Calculations on Hf3SeS5 [R3] with evGW0@r2SCAN yield a calculated bandgap of 2.14 eV. Experiment gives Hf3SeS5 (alloy, P-3m1) a band gap of 1.73 eV (300 K, optical absorption edge). Calculations on monoclinic Y2ZnIn3 [Cm] with PBEsol yield a first-shell ⟨d⟩ at the Y site of 3.400 angstrom. With HSE03, we obtain for orthorhombic KCuS [Cmcm] a minimum optical phonon frequency ω_min at the Γ point (imaginary modes negative) of 71.93 cm-1. With vdW-DF-cx, we obtain for PdGeSi [I4mm] a N(E) within ~0.2 eV of E_F of 0.478 states/eV per atom and a mean magnitude of the group velocity on the Fermi surface of 8.164 10⁵ m/s. Calculations on AgCuTlInSe4 [I-4] with B3LYP yield a calculated direct band gap of 0.375 eV. With HSE06, we obtain for CuAgB2S4 [I-4] (-1.2% biaxial strain in the (100) plane) a calculated direct band gap of 2.998 eV, an elastic strain energy of 2.111 meV per atom and an average in-plane stress (tensile positive) of -1.865 GPa. With PET-OMat-S+D3(BJ) (machine-learned potential), we obtain for trigonal Zr2Sn2PtS10 [P-3m1] (0.5 GPa) an average volume per atom of 20.9 A^3/atom. With PET-MAD-S 1.6 (machine-learned potential), we obtain for tetragonal Cs2Na2SeTe [P4mm] a formation energy from the elements of -1.28 eV/atom.